Calculated properties

crystal & space group & system & experiment & method & net magnetic moment [μB per atom] \\
\hline
fct FePt & - & +3% uniaxial strain parallel to [100] & unstrained FePt (P4/mmm): net moment 1.7 μB/atom & AM05 & 1.7 \\
corundum V2O3 & R-3c & +2% biaxial strain in the (11-20) plane, other dimensions held & - & optB88-vdW & 0.4 \\